Formula & Space group & System & Method & Remark & Result & observed \\
\hline
Na$_2$Cu$_2$TiTe$_4$ & C2/m & - & r²SCAN & without LO-TO splitting & ω$_{max}$(Γ) 228 cm^-1 & - \\
Al$_2$B$_4$N$_5$As & R3 & - & GGA-PBEsol & - & elastic stiffness coefficient c$_{13}$ 79.65 GPa; elastic stiffness coefficient c$_{33}$ 317.4 GPa; elastic stiffness coefficient c$_{44}$ 74.24 GPa; ν (Hill average) 0.254; longitudinal sound velocity v$_l$ (polycrystalline) 9.857 km s⁻¹; isotropic aggregate V$_S$ 5.661 km s⁻¹ & - \\
WTiSi$_3$C$_5$ & P3m1 & - & GGA-PBEsol & - & average volume per atom 11.3 Å³ per atom & - \\
Nb$_2$Rh$_2$In & I4/mmm & - & DFT-LDA & - & density of states within about 0.4 eV of the Fermi energy 0.841 states/eV per atom & - \\
ordered Cd$_{0.5}$Zn$_{0.5}$S & R3m & - & HSE & - & theoretical electronic band gap 2.39 eV & - \\
Sc$_2$RuIn & P4/mmm & at 1.5 GPa & PET-OMat-S (machine-learned potential) & - & average volume per atom 19.3 Å³ per atom & Sc2RuIn (P4/mmm) at ambient pressure: volume 19.23 Å³/atom (293 K, diffraction) \\
KGdPo$_2$ & P6$_3$/mmc & - & SCAN+rVV10 & - & highest spin moment of any atom 6.904 μ_B & - \\
HRhSe₂ & Pmn2₁, orthorhombic & - & HSE06+D3(BJ) & without LO-TO splitting & ω$_{max}$(Γ) 2375 cm^-1 & - \\
InGa$_3$NAs$_3$ & Pm & +2% biaxial strain in the (010) plane & HSE & - & average volume per atom 21.3 Å³ per atom & - \\
Ru2Pt & I4/mmm & - & r2SCAN+SOC & - & average volume per atom 14.1 Å³ per atom & - \\
TaHfW$_4$Mo$_2$ & P-4m2 & - & GGA-PBEsol & - & compression modulus 265 GPa & - \\
Li$_2$CdSnSe$_2$Te$_2$ & C2 & - & GGA-PBEsol & - & average volume per atom 28.5 Å³ per atom & - \\
Rb$_2$AuBr & R3m & on the lattice of Rb2AuI & HSE & - & theoretical electronic band gap 3.09 eV & - \\
Cd$_3$Zn$_2$SSe$_4$ & R3m & - & r²SCAN & - & formation energy from the elements -0.79 eV atom⁻¹ & - \\
ZnN$_2$F$_2$ & C2/m & at 0.5 GPa & vdW-DF2 & without LO-TO splitting & ω$_{max}$(Γ) 2419 cm^-1 & - \\
Sr$_2$PdPtGe$_6$ & Amm2 & - & PET-OMAD-S (machine-learned potential) & - & average volume per atom 20.2 Å³ per atom & - \\
YSc$_2$In$_3$Te$_6$ & C2/m & - & GGA-PBEsol & - & min. optical phonon freq. at Γ (imag. as negative) 48.35 cm^-1 & - \\
HfLiZn & P-6m2 & - & r²SCAN & - & average volume per atom 16.7 Å³ per atom & - \\
CaAuAl$_6$ & P4/mmm & - & MACE-MPA-0 (machine-learned potential) & without LO-TO splitting & ω$_{max}$(Γ) 361 cm^-1 & - \\
Rb$_2$BaSrI$_6$ & R3 & - & GGA-PBEsol & - & elastic stiffness coefficient c$_{33}$ 13.14 GPa; elastic stiffness coefficient c$_{44}$ 4.77 GPa; Γ-point frequency of the computational cell's topmost phonon branch 120.1 cm^-1; ν (Hill average) 0.377; longitudinal sound velocity v$_l$ (polycrystalline) 2.172 km s⁻¹; isotropic aggregate V$_S$ 0.967 km s⁻¹ & - \\
BaNiO₃ & P6₃mc, hexagonal & ε_[112̄0] = -1.5%, uniaxial & GGA-PBEsol & - & strain-induced change in total energy 1.400 meV atom⁻¹; uniaxial stress σ (positive in tension) -2.172 GPa & - \\
hexagonal Pd$_2$Ge & - & +3% biaxial strain in the (0001) plane, other dimensions held & SevenNet-l3i5 (machine-learned potential) & - & strain-induced change in total energy 25.91 meV atom⁻¹; mean in-plane stress (negative in compression) 8.312 GPa & - \\
ordered Sn$_{0.125}$Si$_{0.875}$C & F-43m & - & GFN1-xTB (tight binding) & - & compression modulus 198 GPa & - \\
V$_2$Al & Cmcm & - & GGA-PBEsol & - & density of states within about 0.2 eV of the Fermi energy 0.896 states/eV per atom; G$_{Hill}$ 64.46 GPa; polycrystalline Young's modulus (Hill) 171.2 GPa; directionally averaged bare plasma frequency 3.006 eV; (ρλ)_avg over directions 13.09 10⁻¹⁶ Ω m²; ν (Hill average) 0.328 & - \\
CsRbLi$_2$I$_4$ & Imm2 & - & GGA-PBEsol & without LO-TO splitting & ω$_{max}$(Γ) 328 cm^-1 & - \\
ordered Cs$_{0.5}$K$_{0.5}$F & R-3m & - & CAM-B3LYP & - & theoretical electronic band gap 10.72 eV & - \\
AlGa$_3$N$_2$As$_2$ & P3m1 & - & DFT-LDA & - & density of states within about 0.2 eV of the Fermi energy 0.093 states/eV per atom & - \\
Mo$_3$AlGa$_2$Sb$_3$ & Fmm2 & -1.6% biaxial strain in the (100) plane & HISS & - & density of states within about 0.2 eV of the Fermi energy 0.044 states/eV per atom; strain-induced change in total energy 11.96 meV atom⁻¹; mean in-plane stress (negative in compression) -7.457 GPa & - \\
rhombohedral PbZrO3 & R3m & - & r2SCAN+rVV10 & - & theoretical electronic band gap 3.47 eV & - \\
CrAs$_2$ (chromium diarsenide) & C2/m & - & HSEsol & - & average volume per atom 14.3 Å³ per atom & - \\
Hf$_2$ZrSeTe$_5$ & P3m1 & at 4 GPa & r2SCAN+D3(BJ) & without LO-TO splitting & ω$_{max}$(Γ) 245 cm^-1 & - \\
alpha-cristobalite-like CO2 & P41212 & - & PET-OMAD-S (machine-learned potential) & - & G$_{Hill}$ 140.8 GPa; polycrystalline Young's modulus (Hill) 312.4 GPa; elastic stiffness coefficient c$_{11}$ 354.5 GPa; elastic stiffness coefficient c$_{12}$ 25.25 GPa; elastic stiffness coefficient c$_{13}$ 61.46 GPa; elastic stiffness coefficient c$_{33}$ 214.2 GPa & CO2 (solid, Pa-3): Young's modulus 13.12 GPa (80 K) \\